Relaxed structures from a DFT study of interstitial Co in HfSiO4 (I41/amd)

They can include metastable forms and reference structures, such as a clean host or a free molecule. Learned potentials proposed many of the starting structures, and made any amorphous part.

A periodic cell (CoHf16O64Si16, charge +5), relaxed in DD-RSH-CAM with forces of up to 0.33 eV/Å left:
97
Lattice="6.5812 -6.5812 5.9708 6.5812 6.5812 5.9708 -6.5812 -6.5812 5.9708" pbc="T T T"
O 1.157 -1.351 2.549
O -1.212 -1.702 2.709
Si 0.012 -1.579 3.765
Hf 3.342 1.671 3.769
O 3.279 -0.443 4.147
O 3.254 -2.842 4.173
O 0.119 -2.842 4.749
O 0.017 -0.439 4.891
Hf 0.029 -4.893 5.238
Si 3.272 -1.626 5.26
O -2.095 -4.863 5.596
O 2.044 1.643 5.571
O 4.481 1.691 5.644
O 2.08 -4.921 5.69
O 4.483 -4.893 5.651
O -4.611 -5.103 6.024
O 6.498 -6.583 6.275
O 4.495 -1.633 6.302
O 2.08 -1.632 6.355
Hf 6.588 -1.577 6.705
Si 3.242 1.658 6.686
Si 3.292 -4.921 6.762
Si -3.165 -4.837 6.751
Hf 0.02 -1.63 6.789
Hf 6.36 4.556 6.86
O -0.037 -6.072 7.145
O 6.55 0.403 7.116
O -0.009 -3.677 7.152
O 6.432 -3.69 7.182
O 6.683 2.705 7.234
Co -5.002 -6.434 7.27
O -3.241 -6.178 7.759
O 3.287 -6.151 7.804
O 3.249 0.462 7.777
O 3.277 2.852 7.785
O -3.147 -3.705 7.855
O 3.322 -3.729 7.855
Si 0.002 -4.873 8.232
Hf 3.308 -1.633 8.23
Hf -3.162 -8.342 8.311
Hf 3.243 -8.211 8.259
Si 6.609 1.484 8.28
O 5.381 -1.585 8.606
O 7.815 -1.502 8.557
O -1.176 -8.189 8.689
O 1.207 -8.141 8.659
O 7.872 -5.207 8.714
Si 6.552 -4.282 8.654
O -1.189 -1.566 8.735
O 1.223 -1.585 8.73
O 5.379 -5.104 9.343
O -1.202 -4.92 9.312
O 1.195 -4.885 9.312
O 5.399 1.568 9.316
O 7.786 1.489 9.365
Si 6.625 -1.651 9.61
Hf 3.337 1.653 9.609
Si 0.036 -8.13 9.739
Hf 3.275 -4.94 9.737
Si 0.02 -1.652 9.759
Hf 9.849 1.614 9.756
O 6.756 -3.262 10.008
O 3.31 -7.032 10.141
O 9.787 -2.848 10.122
O 3.335 -0.386 10.146
O 3.263 -9.46 10.15
O 3.286 -2.823 10.183
O 9.887 -0.438 10.183
O 0.046 -9.318 10.813
O 0.01 -6.952 10.797
O 0.142 -0.199 10.832
O -0.03 -2.784 10.879
O 6.574 -0.694 10.874
Hf -0.108 -11.253 11.154
Si 3.319 -8.238 11.219
Hf 0.009 -4.968 11.197
Si 9.802 -1.667 11.218
Si 3.328 -1.59 11.217
Hf 6.478 -5.053 11.37
O 2.065 -4.951 11.632
O 4.471 -4.903 11.682
O 2.116 -8.252 12.291
O 4.541 -8.222 12.291
O 4.502 -1.708 12.33
O 8.61 -1.677 12.303
O 11.015 -1.734 12.303
O 2.061 -1.417 12.292
Si 3.244 -4.937 12.728
Hf 6.59 -1.531 12.818
O 6.589 -3.673 13.058
O 6.582 -6.093 13.202
O 3.313 -6.121 13.814
O 3.179 -3.723 13.797
Hf 3.316 -8.182 14.194
Si 6.6 -4.829 14.218
O 5.374 -4.778 15.274
O 7.78 -4.804 15.328

A periodic cell (CoHf16O64Si16, charge +5, net moment 4 μB), relaxed in DD-RSH-CAM with forces of up to 0.11 eV/Å left:
97
Lattice="6.5812 -6.5812 5.9708 6.5812 6.5812 5.9708 -6.5812 -6.5812 5.9708" pbc="T T T"
O 1.121 -1.406 2.591
O -1.242 -1.714 2.727
Si -0.017 -1.61 3.787
Hf 3.378 1.677 3.78
O 3.277 -0.44 4.135
O 3.255 -2.838 4.168
O 0.09 -2.863 4.776
O -0.002 -0.453 4.896
Hf 0.039 -4.911 5.243
Si 3.27 -1.622 5.254
O 4.495 -4.887 5.649
O -2.07 -4.843 5.582
O 2.052 1.637 5.577
O 2.09 -4.924 5.689
O 4.489 1.688 5.652
O -4.585 -5.028 5.969
O 6.499 -6.644 6.129
O 2.076 -1.629 6.344
O 4.493 -1.627 6.298
Si -3.14 -4.811 6.734
Hf 6.583 -1.579 6.709
Si 3.247 1.654 6.695
Si 3.304 -4.921 6.761
Hf 0.015 -1.651 6.783
Hf 6.335 4.548 6.89
O -0.005 -3.692 7.15
O 6.556 0.397 7.116
O -0.03 -6.081 7.155
O 6.459 -3.708 7.198
O 6.683 2.694 7.224
Co -5.032 -6.356 7.325
O -3.164 -6.138 7.744
O 3.297 -6.151 7.804
O 3.249 0.458 7.785
O 3.279 2.851 7.789
O -3.161 -3.694 7.856
O 3.333 -3.728 7.853
Si 0.016 -4.877 8.235
Hf 3.297 -1.634 8.226
Hf -3.168 -8.338 8.3
Hf 3.23 -8.211 8.259
Si 6.61 1.478 8.279
O 5.375 -1.59 8.609
O 7.811 -1.499 8.565
O -1.18 -8.194 8.684
O 1.198 -8.145 8.658
Si 6.532 -4.252 8.687
O -1.194 -1.595 8.713
O 1.218 -1.625 8.699
O 7.846 -5.215 8.794
O 5.371 -5.102 9.35
O -1.181 -4.901 9.325
O 1.205 -4.886 9.316
O 5.398 1.559 9.312
O 7.789 1.493 9.363
Si 6.618 -1.634 9.615
Hf 3.336 1.656 9.62
Si 0.027 -8.125 9.738
Hf 3.274 -4.937 9.739
Si 0.018 -1.661 9.738
Hf 9.852 1.62 9.759
O 6.745 -3.243 10.028
O 3.253 -9.451 10.148
O 3.297 -7.027 10.143
O 9.787 -2.85 10.129
O 3.275 -2.822 10.187
O 3.312 -0.388 10.165
O 9.896 -0.438 10.186
O 0.189 -0.208 10.704
O 0.033 -9.308 10.818
O 0.004 -6.948 10.797
O -0.029 -2.763 10.892
O 6.569 -0.671 10.874
Hf -0.097 -11.252 11.117
Si 3.308 -8.234 11.221
Hf 0.023 -4.963 11.203
Si 9.798 -1.667 11.222
Si 3.321 -1.598 11.231
Hf 6.489 -5.069 11.373
O 2.071 -4.95 11.636
O 4.478 -4.908 11.684
O 2.105 -8.243 12.292
O 4.527 -8.222 12.292
O 4.513 -1.716 12.325
O 8.599 -1.675 12.299
O 10.999 -1.743 12.317
O 2.086 -1.439 12.351
Si 3.252 -4.936 12.731
Hf 6.587 -1.534 12.813
O 6.589 -3.674 13.045
O 6.583 -6.099 13.205
O 3.316 -6.12 13.817
O 3.19 -3.724 13.801
Hf 3.311 -8.178 14.196
Si 6.601 -4.825 14.205
O 5.374 -4.772 15.26
O 7.786 -4.779 15.306

A periodic cell (CoHf16O64Si16, charge +4, net moment 1 μB), relaxed in DD-RSH-CAM with forces of up to 0.13 eV/Å left:
97
Lattice="6.5812 -6.5812 5.9708 6.5812 6.5812 5.9708 -6.5812 -6.5812 5.9708" pbc="T T T"
Co 1.639 0.168 1.492
O -1.194 -1.704 2.637
O 1.252 -1.381 2.631
Si 0.004 -1.586 3.718
Hf 3.381 1.649 3.758
O 3.351 -0.461 4.13
O 3.319 -2.872 4.162
O 0.1 -2.819 4.756
O -0.037 -0.41 4.829
Hf 0.022 -4.936 5.188
Si 3.331 -1.646 5.227
O -2.117 -4.866 5.531
O 2.066 1.618 5.546
O 4.459 -4.969 5.634
O 4.489 1.651 5.617
O 2.071 -4.942 5.651
O -4.62 -5.148 6.082
O 4.512 -1.65 6.311
O 2.127 -1.643 6.3
Hf 6.4 4.79 6.616
Si -3.148 -4.865 6.721
Si 3.268 -4.942 6.735
Hf 0.144 -1.657 6.723
Hf 6.552 -1.646 6.731
Si 3.253 1.634 6.658
O -0.041 -6.135 7.109
O -0.016 -3.726 7.102
O 6.404 -3.737 7.096
O 6.586 0.42 7.116
O 6.629 2.83 7.116
O 6.423 -6.199 7.16
O 3.27 0.435 7.744
O 3.258 2.835 7.741
O -3.144 -6.175 7.766
O 3.315 -6.143 7.811
O -3.108 -3.687 7.781
O 3.292 -3.737 7.817
Hf 3.263 -8.223 8.182
Si 0.008 -4.934 8.184
Si 6.42 -4.876 8.192
Hf 3.297 -1.657 8.229
Si 6.609 1.616 8.187
Hf -3.13 -8.377 8.286
O -1.154 -8.268 8.638
O 1.227 -8.213 8.623
O 7.752 -1.693 8.634
O -1.226 -1.648 8.568
O 1.198 -1.646 8.624
O 5.348 -1.666 8.65
O 7.899 -5.14 8.836
O 5.393 1.651 9.236
O -1.188 -4.961 9.279
O 1.206 -4.94 9.267
O 7.795 1.61 9.28
O 5.392 -4.888 9.384
Hf 3.349 1.62 9.557
Si 0.051 -8.246 9.714
Hf 3.252 -4.909 9.727
Si 6.553 -1.671 9.721
Si -0.041 -1.646 9.666
Hf 9.85 1.602 9.728
O 3.194 -9.493 10.108
O 3.27 -7.033 10.126
O 9.809 -2.87 10.116
O 9.827 -0.467 10.122
O 3.302 -0.399 10.119
O 3.197 -2.823 10.18
O -0.046 -2.869 10.744
O 0.043 -9.453 10.779
O 0.024 -7.045 10.782
O 6.601 -2.889 10.788
O -0.078 -0.465 10.774
O 6.549 -0.458 10.784
Si 3.135 -8.265 11.112
Hf -0.099 -11.508 11.16
Hf 0.012 -4.984 11.167
Si 9.792 -1.669 11.189
Si 3.261 -1.584 11.21
Hf 6.507 -4.931 11.325
O 2.068 -4.96 11.609
O 4.467 -4.95 11.654
O 4.518 -8.253 12.124
O 2.091 -8.286 12.308
O 4.45 -1.702 12.299
O 11.002 -1.689 12.255
O 8.624 -1.638 12.281
O 2.017 -1.386 12.301
Si 3.251 -4.976 12.701
Hf 6.58 -1.638 12.68
O 6.595 -6.149 13.142
O 6.596 -3.747 13.145
O 3.293 -6.193 13.754
O 3.23 -3.77 13.78
Si 6.603 -4.948 14.23
Hf 3.236 -8.22 14.254
O 7.792 -4.961 15.338
O 5.364 -4.929 15.266

A periodic cell (CoHf16O64Si16, charge +4, net moment 5 μB), relaxed in DD-RSH-CAM with forces of up to 0.22 eV/Å left:
97
Lattice="6.5812 -6.5812 5.9708 6.5812 6.5812 5.9708 -6.5812 -6.5812 5.9708" pbc="T T T"
Co 1.634 0.172 1.511
O -1.202 -1.713 2.637
O 1.236 -1.411 2.629
Si -0.008 -1.602 3.721
Hf 3.389 1.656 3.77
O 3.341 -0.461 4.118
O 3.321 -2.871 4.158
O 0.09 -2.828 4.761
O -0.044 -0.418 4.822
Hf 0.025 -4.938 5.188
Si 3.328 -1.642 5.221
O -2.101 -4.851 5.526
O 4.453 -4.957 5.624
O 2.069 -4.943 5.65
O 2.074 1.616 5.555
O 4.49 1.651 5.623
O -4.589 -5.15 6.045
O 2.125 -1.643 6.296
O 4.513 -1.644 6.302
Hf 6.391 4.78 6.614
Si -3.123 -4.851 6.721
Si 3.268 -4.942 6.732
Hf 0.142 -1.658 6.722
Hf 6.55 -1.638 6.728
Si 3.256 1.63 6.668
O -0.04 -6.137 7.113
O -0.02 -3.726 7.109
O 6.421 -3.723 7.096
O 6.587 0.422 7.114
O 6.624 2.827 7.113
O 6.361 -6.169 7.157
O 3.258 2.832 7.749
O -3.086 -6.141 7.774
O 3.312 -6.147 7.804
O -3.117 -3.669 7.777
O 3.294 -3.736 7.81
O 3.27 0.431 7.754
Hf 3.26 -8.228 8.183
Si 0.007 -4.935 8.188
Si 6.395 -4.859 8.197
Hf 3.301 -1.659 8.224
Si 6.602 1.615 8.188
Hf -3.113 -8.395 8.282
O -1.151 -8.275 8.638
O 1.229 -8.214 8.622
O 5.351 -1.664 8.647
O 7.754 -1.685 8.633
O -1.225 -1.641 8.571
O 1.2 -1.646 8.626
O 7.858 -5.122 8.9
O 5.387 1.648 9.234
O -1.182 -4.949 9.291
O 1.206 -4.941 9.268
O 7.793 1.612 9.275
O 5.369 -4.872 9.388
Hf 3.34 1.614 9.57
Si 0.054 -8.246 9.713
Hf 3.25 -4.912 9.724
Si 6.554 -1.668 9.719
Si -0.039 -1.642 9.669
Hf 9.847 1.605 9.729
O 3.186 -9.494 10.111
O 3.268 -7.034 10.124
O 9.809 -2.868 10.116
O 9.826 -0.463 10.126
O 3.304 -0.411 10.127
O 3.211 -2.83 10.17
O -0.052 -2.867 10.745
O 0.046 -9.451 10.778
O 0.026 -7.043 10.778
O 6.603 -2.885 10.784
O -0.069 -0.464 10.783
O 6.549 -0.458 10.785
Si 3.132 -8.265 11.112
Hf -0.11 -11.501 11.153
Hf 0.014 -4.984 11.167
Si 9.79 -1.668 11.188
Si 3.266 -1.603 11.211
Hf 6.519 -4.934 11.307
O 2.071 -4.959 11.611
O 4.474 -4.954 11.655
O 4.521 -8.252 12.118
O 2.092 -8.279 12.31
O 4.46 -1.712 12.298
O 10.999 -1.695 12.252
O 8.624 -1.64 12.279
O 2.031 -1.442 12.306
Si 3.258 -4.98 12.699
Hf 6.584 -1.641 12.679
O 6.596 -6.151 13.134
O 6.598 -3.749 13.136
O 3.293 -6.192 13.756
O 3.238 -3.777 13.782
Si 6.603 -4.95 14.221
Hf 3.235 -8.211 14.257
O 7.786 -4.965 15.335
O 5.365 -4.929 15.261

A periodic cell (CoHf16O64Si16, charge +3, net moment 4 μB), relaxed in DD-RSH-CAM with forces of up to 0.14 eV/Å left:
97
Lattice="6.5812 -6.5812 5.9708 6.5812 6.5812 5.9708 -6.5812 -6.5812 5.9708" pbc="T T T"
Co 1.636 0.164 1.489
O -1.191 -1.711 2.628
O 1.241 -1.429 2.624
Si 0 -1.6 3.717
Hf 3.385 1.665 3.767
O 3.331 -0.46 4.124
O 3.31 -2.87 4.162
O 0.067 -2.831 4.751
O -0.028 -0.403 4.795
Hf 0.021 -4.933 5.19
Si 3.293 -1.642 5.234
O -2.098 -4.869 5.536
O 2.067 -4.953 5.648
O 4.452 -4.958 5.624
O 2.07 1.628 5.556
O 4.49 1.657 5.628
O -4.584 -5.147 6.032
O 2.081 -1.643 6.293
O 4.494 -1.645 6.304
Hf 6.386 4.779 6.624
Si -3.123 -4.864 6.727
Si 3.265 -4.944 6.73
Hf -0.004 -1.655 6.712
Hf 6.571 -1.638 6.722
Si 3.253 1.638 6.67
O -0.04 -6.147 7.115
O -0.018 -3.741 7.109
O 6.422 -3.729 7.09
O 6.584 0.424 7.113
O 6.62 2.824 7.117
O 6.358 -6.171 7.153
O -3.085 -6.171 7.765
O 3.314 -6.147 7.803
O -3.149 -3.728 7.827
O 3.291 -3.742 7.809
O 3.264 0.442 7.755
O 3.255 2.839 7.753
Hf 3.263 -8.226 8.224
Si 0.008 -4.943 8.188
Si 6.396 -4.864 8.191
Hf 3.276 -1.655 8.206
Si 6.598 1.613 8.19
Hf -3.112 -8.384 8.294
O -1.148 -8.277 8.641
O 1.228 -8.217 8.62
O 5.352 -1.665 8.639
O 7.764 -1.689 8.611
O -1.222 -1.645 8.614
O 1.192 -1.643 8.624
O 7.857 -5.146 8.887
O 5.382 1.645 9.234
O -1.179 -4.957 9.294
O 1.206 -4.952 9.27
O 7.785 1.621 9.279
O 5.371 -4.869 9.382
Hf 3.34 1.64 9.581
Si 0.06 -8.247 9.716
Hf 3.252 -4.934 9.729
Si 6.567 -1.669 9.7
Si -0.02 -1.642 9.684
Hf 9.842 1.594 9.717
O 3.242 -9.47 10.119
O 3.296 -7.041 10.115
O 9.817 -2.872 10.112
O 9.838 -0.461 10.113
O 3.302 -0.403 10.122
O 3.207 -2.831 10.166
O 0.037 -9.454 10.776
O 0.015 -7.041 10.775
O -0.037 -2.87 10.756
O 6.612 -2.888 10.77
O -0.058 -0.46 10.793
O 6.559 -0.46 10.774
Hf -0.111 -11.497 11.15
Si 3.288 -8.25 11.189
Hf 0.014 -4.988 11.17
Si 9.794 -1.665 11.173
Si 3.272 -1.6 11.201
Hf 6.513 -4.942 11.308
O 2.069 -4.96 11.611
O 4.472 -4.937 11.655
O 4.503 -8.247 12.249
O 11.002 -1.695 12.249
O 2.09 -8.27 12.277
O 4.464 -1.711 12.29
O 8.626 -1.635 12.27
O 2.032 -1.429 12.294
Si 3.257 -4.969 12.699
Hf 6.591 -1.645 12.667
O 6.591 -6.139 13.134
O 6.6 -3.742 13.135
O 3.27 -6.158 13.776
O 3.234 -3.757 13.772
Hf 3.284 -8.22 14.164
Si 6.601 -4.943 14.219
O 7.784 -4.954 15.332
O 5.364 -4.924 15.261

A periodic cell (CoHf16O64Si16, charge +2, net moment 3 μB), relaxed in DD-RSH-CAM with forces of up to 0.12 eV/Å left:
97
Lattice="6.5812 -6.5812 5.9708 6.5812 6.5812 5.9708 -6.5812 -6.5812 5.9708" pbc="T T T"
Co 1.637 0.134 1.489
O -1.214 -1.714 2.64
O 1.206 -1.534 2.623
Si -0.012 -1.631 3.72
Hf 3.349 1.661 3.752
O 3.302 -0.461 4.114
O 3.303 -2.868 4.152
O 0.039 -2.846 4.775
O -0.03 -0.421 4.787
Hf 0.019 -4.937 5.198
Si 3.285 -1.643 5.224
O 2.073 -4.953 5.642
O -2.072 -4.862 5.554
O 4.461 -4.944 5.619
O 2.073 1.629 5.582
O 4.487 1.645 5.633
O -4.545 -5.055 5.891
O 2.076 -1.645 6.289
O 4.489 -1.639 6.294
Si -3.15 -4.862 6.711
Si 3.273 -4.944 6.723
Hf -0.006 -1.655 6.714
Hf 6.57 -1.641 6.716
Si 3.262 1.635 6.689
Hf 6.424 4.8 6.656
O -0.028 -6.149 7.121
O -0.011 -3.739 7.121
O 6.458 -3.717 7.103
O 6.581 0.421 7.116
O 6.592 2.819 7.118
O 6.333 -6.14 7.157
O -3.06 -6.141 7.76
O 3.301 -6.149 7.797
O -3.186 -3.717 7.815
O 3.285 -3.739 7.798
O 3.265 0.437 7.773
O 3.259 2.837 7.769
Hf 3.263 -8.231 8.221
Si 0 -4.944 8.195
Si 6.423 -4.862 8.207
Hf 3.278 -1.656 8.204
Si 6.584 1.611 8.196
Hf -3.15 -8.364 8.262
O -1.165 -8.275 8.634
O 1.219 -8.222 8.619
O 5.356 -1.661 8.633
O 7.771 -1.668 8.614
O -1.216 -1.639 8.625
O 1.197 -1.646 8.629
O 7.817 -5.055 9.028
O 5.371 1.632 9.245
O 1.201 -4.952 9.275
O -1.188 -4.943 9.298
O 7.782 1.626 9.277
O 5.345 -4.861 9.364
Hf 3.313 1.636 9.634
Si 0.041 -8.245 9.709
Hf 3.253 -4.938 9.721
Si 6.57 -1.664 9.697
Si -0.011 -1.643 9.695
Hf 9.852 1.604 9.713
O 3.244 -9.462 10.123
O 3.291 -7.038 10.115
O 9.83 -2.867 10.114
O 3.234 -2.846 10.142
O 9.848 -0.457 10.118
O 3.303 -0.42 10.13
O 0.024 -9.449 10.774
O 0.006 -7.037 10.77
O -0.03 -2.868 10.766
O 6.611 -2.88 10.766
O -0.03 -0.461 10.805
O 6.563 -0.458 10.774
Hf -0.075 -11.5 11.164
Si 3.284 -8.245 11.192
Hf 0.004 -4.979 11.174
Si 9.813 -1.663 11.18
Si 3.284 -1.63 11.197
Hf 6.54 -4.946 11.256
O 2.072 -4.955 11.613
O 4.484 -4.949 11.644
O 2.083 -8.249 12.274
O 4.498 -8.242 12.255
O 4.487 -1.713 12.277
O 11.019 -1.693 12.256
O 8.636 -1.64 12.27
O 2.068 -1.533 12.295
Si 3.27 -4.97 12.693
Hf 6.59 -1.65 12.671
O 6.59 -6.145 13.116
O 6.596 -3.744 13.118
O 3.273 -6.16 13.773
O 3.261 -3.762 13.77
Hf 3.285 -8.222 14.169
Si 6.593 -4.946 14.199
O 7.781 -4.953 15.305
O 5.367 -4.936 15.256

A periodic cell (CoHf16O64Si16, charge +1, net moment 2 μB), relaxed in DD-RSH-CAM with forces of up to 0.20 eV/Å left:
97
Lattice="6.5812 -6.5812 5.9708 6.5812 6.5812 5.9708 -6.5812 -6.5812 5.9708" pbc="T T T"
Co 1.644 0.093 1.508
O -1.208 -1.678 2.666
O 1.221 -1.613 2.669
Si -0.004 -1.635 3.742
Hf 3.333 1.674 3.761
O 3.305 -0.434 4.141
O 3.311 -2.844 4.167
O 0.023 -2.837 4.812
O -0.019 -0.421 4.806
Hf 0.02 -4.923 5.225
Si 3.293 -1.626 5.237
O 4.476 -4.907 5.633
O -2.058 -4.846 5.596
O 2.085 1.649 5.622
O 2.082 -4.931 5.657
O 4.492 1.659 5.653
O -4.495 -4.996 5.78
O 2.086 -1.627 6.306
O 4.496 -1.623 6.311
Si -3.178 -4.861 6.728
Si 3.286 -4.924 6.732
Hf 0.001 -1.638 6.732
Hf 6.58 -1.619 6.729
Si 3.277 1.654 6.719
Hf 6.485 4.867 6.692
O -0.012 -6.128 7.145
O 0.001 -3.718 7.148
O 6.533 -3.695 7.13
O 6.588 0.446 7.138
O 6.586 2.843 7.132
O 6.321 -6.106 7.161
O -3.031 -6.105 7.789
O 3.303 -6.129 7.806
O -3.243 -3.696 7.822
O 3.29 -3.716 7.802
O 3.277 0.454 7.8
O 3.271 2.856 7.798
Hf 3.281 -8.214 8.224
Si 0.004 -4.923 8.22
Si 6.468 -4.86 8.222
Hf 3.29 -1.635 8.222
Si 6.584 1.643 8.215
Hf -3.195 -8.294 8.258
O -1.168 -8.246 8.643
O 1.222 -8.207 8.639
O -1.207 -1.623 8.64
O 1.206 -1.627 8.644
O 5.371 -1.64 8.644
O 7.782 -1.633 8.634
O 7.786 -4.998 9.169
O -1.186 -4.907 9.318
O 1.208 -4.931 9.296
O 5.375 1.652 9.274
O 7.787 1.654 9.292
O 5.349 -4.846 9.354
Si 0.032 -8.22 9.72
Hf 3.268 -4.921 9.723
Si -0.003 -1.627 9.712
Si 6.581 -1.637 9.714
Hf 9.865 1.639 9.726
Hf 3.304 1.652 9.69
O 3.263 -9.432 10.138
O 3.301 -7.014 10.132
O 3.266 -2.837 10.14
O 9.848 -2.844 10.133
O 3.308 -0.42 10.147
O 9.864 -0.432 10.136
O 0.022 -9.425 10.789
O 0.009 -7.013 10.787
O 6.609 -2.852 10.782
O -0.018 -2.843 10.784
O -0.014 -0.435 10.808
O 6.571 -0.433 10.79
Hf -0.041 -11.491 11.194
Si 3.291 -8.219 11.207
Hf 0.004 -4.941 11.197
Hf 6.571 -4.927 11.231
Si 3.294 -1.634 11.21
Si 9.839 -1.639 11.202
O 2.085 -4.928 11.629
O 4.496 -4.93 11.646
O 2.09 -8.214 12.288
O 4.499 -8.22 12.278
O 4.498 -1.68 12.286
O 11.041 -1.664 12.277
O 2.07 -1.613 12.284
O 8.648 -1.625 12.283
Si 3.288 -4.938 12.706
Hf 6.592 -1.631 12.692
O 6.593 -6.129 13.12
O 6.599 -3.724 13.123
O 3.286 -6.136 13.783
O 3.287 -3.74 13.79
Hf 3.289 -8.203 14.197
Si 6.595 -4.928 14.2
O 5.38 -4.922 15.268
O 7.785 -4.931 15.3

A periodic cell (CoHf16O64Si16, net moment 1 μB), relaxed in DD-RSH-CAM with forces of up to 0.14 eV/Å left:
97
Lattice="6.5812 -6.5812 5.9708 6.5812 6.5812 5.9708 -6.5812 -6.5812 5.9708" pbc="T T T"
Co 1.752 0.109 1.688
O -1.19 -1.643 2.648
O 1.219 -1.666 2.687
Si -0.008 -1.654 3.747
Hf 3.356 1.648 3.746
O 3.323 -2.861 4.187
O 3.303 -0.451 4.199
O -0.019 -2.852 4.824
O -0.009 -0.438 4.804
Hf -0.058 -4.936 5.255
Si 3.293 -1.653 5.264
O -4.502 -4.641 5.455
O 4.475 -4.922 5.641
O 2.08 1.644 5.639
O -2.148 -4.955 5.654
O 2.061 -4.932 5.66
O 4.497 1.654 5.657
O 2.077 -1.658 6.319
O 4.498 -1.637 6.334
Si -3.42 -4.956 6.717
Si 3.276 -4.919 6.725
Hf -0.006 -1.645 6.731
Hf 6.581 -1.625 6.728
Si 3.278 1.651 6.721
Hf 6.524 4.891 6.7
O 6.43 -6.116 7.148
O -0.019 -3.727 7.148
O 6.543 -3.695 7.128
O 6.566 2.847 7.147
O -0.006 -6.138 7.164
O 6.577 0.447 7.15
O 3.297 -6.124 7.801
O -3.277 -3.734 7.814
O 3.285 -3.714 7.805
O 3.28 0.445 7.791
O 3.284 2.867 7.782
O -2.918 -6.155 7.921
Hf 3.301 -8.204 8.215
Si 0.004 -4.924 8.228
Si 6.52 -4.869 8.212
Hf 3.286 -1.626 8.235
Si 6.574 1.645 8.232
Hf -3.178 -8.284 8.289
O -1.143 -8.258 8.639
O 1.242 -8.211 8.643
O -1.209 -1.634 8.645
O 1.198 -1.633 8.637
O 7.781 -1.637 8.628
O 5.37 -1.631 8.652
O 7.766 -4.978 9.262
O -1.157 -4.877 9.349
O 1.219 -4.925 9.292
O 5.356 -4.872 9.313
O 5.372 1.654 9.304
O 7.777 1.652 9.3
Si 0.046 -8.212 9.718
Hf 3.28 -4.91 9.719
Si -0.001 -1.626 9.713
Si 6.583 -1.636 9.712
Hf 9.85 1.627 9.726
Hf 3.274 1.695 9.703
O 3.359 -9.367 10.076
O 3.298 -6.982 10.139
O 9.865 -2.853 10.13
O 3.264 -2.826 10.147
O 3.274 -0.415 10.142
O 9.859 -0.443 10.128
O -0.009 -9.408 10.785
O 0.016 -7.003 10.784
O 0.004 -2.832 10.795
O 6.605 -2.849 10.776
O 0.007 -0.424 10.792
O 6.576 -0.438 10.796
Hf -0.007 -11.478 11.148
Si 3.303 -8.205 11.195
Hf 0.009 -4.928 11.211
Hf 6.575 -4.933 11.205
Si 3.291 -1.617 11.218
Si 9.852 -1.646 11.196
O 2.081 -4.918 11.636
O 4.491 -4.929 11.628
O 2.088 -8.225 12.261
O 4.497 -8.218 12.281
O 4.504 -1.674 12.283
O 2.079 -1.596 12.303
O 8.658 -1.635 12.275
O 11.061 -1.648 12.265
Si 3.291 -4.947 12.705
Hf 6.593 -1.64 12.689
O 6.549 -6.14 13.092
O 6.568 -3.726 13.094
O 3.28 -6.155 13.771
O 3.299 -3.751 13.789
Hf 3.288 -8.25 14.18
Si 6.553 -4.934 14.162
O 7.762 -4.943 15.211
O 5.361 -4.928 15.255

A periodic cell (CoHf16O64Si16, charge -2, net moment 1 μB), relaxed in DD-RSH-CAM with forces of up to 0.24 eV/Å left:
97
Lattice="6.5812 -6.5812 5.9708 6.5812 6.5812 5.9708 -6.5812 -6.5812 5.9708" pbc="T T T"
Co 1.702 0.101 1.799
O 1.223 -1.715 2.643
O -1.199 -1.641 2.634
Hf 3.103 1.576 3.609
Si 0.006 -1.617 3.712
O 3.314 -2.898 4.168
O 3.353 -0.498 4.177
O -0.02 -2.833 4.787
O 0.028 -0.431 4.805
Hf -0.087 -4.922 5.239
Si 3.31 -1.689 5.241
O -4.509 -4.763 5.443
O -2.177 -4.971 5.63
O 4.432 -4.927 5.598
O 2.035 -4.944 5.652
O 2.067 1.546 5.662
O 4.509 1.6 5.675
O 2.092 -1.686 6.296
O 4.503 -1.693 6.323
Hf 6.496 4.917 6.642
Si -3.464 -5.013 6.731
Si 3.263 -4.952 6.702
Hf 6.585 -1.706 6.737
Hf -0.007 -1.64 6.689
Si 3.288 1.598 6.703
O 6.337 -6.182 6.97
O -0.017 -6.143 7.144
O 6.588 -3.76 7.127
O -0.039 -3.736 7.124
O 6.576 0.409 7.146
O 6.551 2.83 7.116
O -2.855 -6.257 7.798
O 3.279 -6.168 7.766
O 3.3 -3.755 7.792
O -3.235 -3.739 7.754
O 3.291 0.402 7.794
O 3.268 2.826 7.764
Hf 3.296 -8.247 8.189
Si -0.026 -4.934 8.222
Hf 3.288 -1.663 8.215
Si 6.565 1.632 8.197
Hf -3.178 -8.292 8.27
Si 6.851 -4.942 8.282
O -1.139 -8.307 8.64
O 1.243 -8.238 8.639
O -1.214 -1.663 8.594
O 1.202 -1.687 8.599
O 5.362 -1.654 8.636
O 7.767 -1.626 8.648
O 5.456 -5.005 9.273
O -1.193 -4.916 9.326
O 1.221 -4.943 9.257
O 5.363 1.653 9.277
O 7.77 1.656 9.271
O 7.686 -4.214 9.56
Si 0.05 -8.257 9.72
Hf 3.35 -4.955 9.672
Si -0.01 -1.676 9.659
Si 6.553 -1.628 9.723
Hf 9.84 1.607 9.699
Hf 3.261 1.653 9.693
O 3.333 -9.403 10.065
O 3.287 -7.02 10.114
O 3.267 -2.862 10.13
O 9.89 -2.865 10.089
O 3.283 -0.46 10.119
O 9.85 -0.458 10.12
O -0.01 -0.462 10.701
O -0.001 -9.453 10.785
O 0.021 -7.05 10.78
O -0.012 -2.862 10.755
O 6.571 -0.388 10.762
O 6.381 -2.727 10.891
Hf -0.038 -11.545 11.198
Si 3.295 -8.235 11.178
Hf -0.043 -4.964 11.171
Hf 6.567 -4.853 11.182
Si 3.275 -1.651 11.205
Si 9.83 -1.686 11.165
O 2.064 -4.954 11.603
O 4.469 -4.949 11.595
O 4.499 -8.226 12.243
O 8.626 -1.677 12.239
O 11.026 -1.698 12.247
O 2.089 -8.264 12.255
O 4.463 -1.708 12.292
O 2.051 -1.574 12.265
Si 3.265 -4.975 12.672
Hf 6.554 -1.628 12.696
O 6.531 -6.168 13.103
O 6.56 -3.741 13.102
O 3.27 -6.183 13.744
O 3.286 -3.777 13.755
Hf 3.283 -8.291 14.176
Si 6.547 -4.96 14.162
O 7.765 -4.97 15.193
O 5.344 -4.948 15.24
